Calculated properties

Task: estimate the rVV10 result for FeWS2Se2 [C2/m] (using the SnWS2Se2 cell parameters).
Answer: net magnetization 0.51 μB per atom

Q: What does PBEsol give for FePd4 [I4/m] (moments aligned ↑↑↓)?
A: The net magnetization is 0.28 μB per atom.

Task: estimate the PBEsol+SOC result for CeAuOS [Cmme] ([010]–[001] shear strain: +5.4%).
Answer: net magnetization 0.19 μB per atom

Q: What does LDA give for UPSe [P4/nmm]?
A: The net magnetization is 0.64 μB per atom.
As measured, UPSe (I4/mmm) has a saturation moment per atom of 0.3433 μB (5 K, spontaneous moment from easy-axis magnetisation).